{"formula": "rhombohedral Sr2Mg2Al15", "sg": "R-3m", "case": "(01-12) slab", "xc": "DFT-r2SCAN", "surface energy per unit area [J m⁻²]": 0.76}
{"formula": "tetragonal RaAg2BiSb", "sg": "P4/nmm", "xc": "r²SCAN+rVV10", "crystal density [g/cm3]": 8.98, "ΔE vs. competing phases [meV/atom]": -12, "crystal binding energy relative to isolated atoms [eV atom⁻¹]": 3.18, "electronic DOS g(EF) [per eV per atom]": 0.31}
{"formula": "cubic Hf2Mn", "sg": "Fd-3m", "xc": "DFT-r2SCAN", "ΔHf [eV atom⁻¹]": -0.06}
{"formula": "4H-SiC", "sg": "P63mc", "xc": "HSEsol", "net spin moment [μB per atom]": 0.00}
{"formula": "rhombohedral CeThN2", "sg": "R-3m", "xc": "DFT-r2SCAN", "crystal density [g/cm3]": 9.73, "ΔE vs. competing phases [meV/atom]": 0, "crystal binding energy relative to isolated atoms [eV atom⁻¹]": 6.61, "electronic DOS g(EF) [per eV per atom]": 0.54}
{"formula": "orthorhombic Ta3Sb5O15", "sg": "Pnc2", "case": "(100) slab", "xc": "r²SCAN+rVV10", "remark": "a learned potential puts a cut that couldn't be used 0.09 J/m² lower; the crystal distorts in a learned potential", "semi-local DFT electron affinity (EA) [eV]": 2.58, "semilocal ionisation potential IP = E_vac − EV [eV]": 4.85}
{"formula": "tetragonal Sc2BC2", "sg": "I4/mmm", "xc": "r²SCAN+rVV10", "elongation of the Wulff shape": 1.43, "flatness of the Wulff polyhedron": 1, "surface area fraction of the dominant form on the equilibrium crystal shape [%]": 66, "surface energy weighted by Wulff facet area fractions [J m⁻²]": 1.74, "5 nm particle formation energy [eV atom⁻¹]": -0.539, "Wulff shape sphericity Ψ": 0.83}
{"formula": "orthorhombic NaAuSn", "sg": "Pnma", "xc": "DFT-r2SCAN", "volume per atom [Å³ per atom]": 23.3, "measured": "volume 22.83 Å³/atom (diffraction)"}
{"formula": "Ba11Sr4LaO16", "sg": "I4/mmm", "case": "(301) surface", "xc": "DFT-r2SCAN", "surface energy per unit area [J m⁻²]": 0.52}
{"formula": "Bi3O2S3", "sg": "I4/mmm", "case": "interstitial Cl", "xc": "r²SCAN+rVV10, against HSE06's band edges", "donor level below the CBM [eV]": 0.08, "acceptor charge transition level referenced to the VBM [eV]": 0.77, "energy separation between the deepest defect level and the nearest band edge [eV]": 0.08}
{"formula": "HfTaC2", "sg": "R-3m", "xc": "DFT-r2SCAN", "surface energy for the energetically favored orientation and termination [J m⁻²]": 1.79, "WF of the most easily formed facet in its most stable termination [eV]": 3.40}
{"formula": "S-MgCuAl2", "case": "(130) slab", "xc": "DFT-r2SCAN", "work function φ [eV]": 4.08}
{"formula": "orthorhombic AlZr6N4", "sg": "Cmcm", "xc": "DFT-r2SCAN", "E_surf for the lowest-energy termination of the most easily formed face in the N-rich limit [J m⁻²]": 1.59, "N-rich-limit work function ϕ of the energetically favoured termination of the easiest-to-form face [eV]": 3.24}
{"formula": "tetragonal Ca2Eu2In2N", "sg": "I41/amd", "xc": "DFT-r2SCAN", "site magnetic moment (max.) [μ_B]": 6.58, "μ_0M_s [T]": 0.00, "magnitude of the spin polarisation of the Fermi-level density of states [%]": 0.00, "magnetic energy difference ΔE = E_other − EFM (lowest-energy other order) [meV per magnetic atom]": -17}
{"formula": "orthorhombic NbWB", "sg": "Cmcm", "case": "(061) slab", "xc": "DFT-r2SCAN", "work function φ [eV]": 4.60}
{"formula": "monoclinic Ag2CdSiSe3S", "sg": "Cm", "case": "(001) slab", "xc": "HSE06, as a correction to r²SCAN+rVV10", "HSE06 depth of the valence band maximum below the vacuum level [eV]": 5.39, "EA (HSE06, most stable surface) [eV]": 3.79}